Simulation summary

(123) Hf2ZrTi2Os5Ir5Al5 surface in C2, No. 5 / r²SCAN (remark: may be polar) / surface energy 2.72 J/m2
Sb2Te3 in Pmma, No. 51 / a learned potential, on slabs that it relaxed and DFT didn't / mean surface energy of the equilibrium shape, from slabs that a learned potential relaxed and DFT didn't 0.32 J/m² / share of the equilibrium shape on its main form of face, from slabs that a learned potential relaxed and DFT didn't 31 % / flatness of the equilibrium shape, from slabs that a learned potential relaxed and DFT didn't 1.33 / elongation of the equilibrium shape, from slabs that a learned potential relaxed and DFT didn't 1.55 / sphericity of the equilibrium shape, from slabs that a learned potential relaxed and DFT didn't 0.89
(10-1) SrCeGd11Cu3O24 surface in P1, No. 1 / r²SCAN (remark: may be polar) / surface energy 1.07 J/m2
Na11La3H8O6 in Cmmm / PBEsol ΔSCF, scaled to measurement / estimated energy of Ce³⁺'s lowest 4f-5d absorption 2.48 eV
UAl4C4 in I4/m, No. 87 / r²SCAN / net magnetic moment 0.00 μB/atom
Mn7W(PO4)12 in P1, No. 1 / r²SCAN / elongation of the equilibrium shape 1.14 / flatness of the equilibrium shape 1.24 / share of the equilibrium shape on its main form of face 35 % / mean surface energy of the equilibrium shape 0.89 J/m² / formation energy of a 5 nm particle -2.049 eV per atom / sphericity of the equilibrium shape 0.89
Ti2IrO6 in P4_2/mnm, No. 136 / GGA-PBEsol / formation energy -2.29 eV/atom
Mg15Hf16WN32 in Pmm2, No. 25 / r²SCAN / net magnetic moment 0.02 μB/atom
CuNiVO4 in P-1, No. 2 / r2SCAN+U / formation energy -1.65 eV/atom
AgMnTeO6 in P-31c, No. 163 / r²SCAN / density 6.08 g/cm³ / energy above competing phases 6 meV/atom / cohesive energy 3.98 eV/atom / states at Fermi level 0.29 per eV per atom
MnGa3Nb11WO36 in P1, No. 1 / HSE / calculated band gap 3.08 eV
(0001) YSiTe3 surface in R-3, No. 148 / band alignment in G0W0 (on r2SCAN's bands) / ionisation energy by G0W0 6.79 eV / electron affinity by G0W0 4.75 eV
Dy2Ni2Sn in Immm, No. 71 / r²SCAN / volume 19.6 Å³/atom
Sn5Sb6 in R-3m / r²SCAN / net magnetic moment 0.00 μB/atom
LiAg2SbS4 in I-4, No. 82 / HSE / calculated band gap 1.85 eV
Ca9In10Si12O48 in F222, No. 22 / r²SCAN / formation energy -2.78 eV/atom
NiHf3O8 in P1 / r²SCAN / volume 10.9 Å³/atom
Pt2SbTe3 in P-3m1, No. 164 / r²SCAN / formation energy -0.41 eV/atom
(012) Li2BiSbO6 surface in Pnn2, No. 34 / r²SCAN (remark: may be polar) / surface energy 1.13 J/m2
Cd11Zn4AlPTe15 in Cm, No. 8 / HSEsol / volume 31.4 Å³/atom
FeRuP in P-62m, No. 189 / r²SCAN / shear modulus 105 GPa / Young's modulus 275 GPa
TaO2F in R32 / r²SCAN (remark: with most of the surface rearranged) / elongation of the equilibrium shape 1 / flatness of the equilibrium shape 1.09 / mean surface energy of the equilibrium shape 0.92 J/m² / formation energy of a 5 nm particle -3.145 eV per atom / sphericity of the equilibrium shape 0.95
Ta4RePt2 in I4/mmm, No. 139 / r²SCAN / bulk modulus 253 GPa
Ni16CdGe15 in Pm, No. 6 / r²SCAN / shear modulus 60 GPa / Young's modulus 159 GPa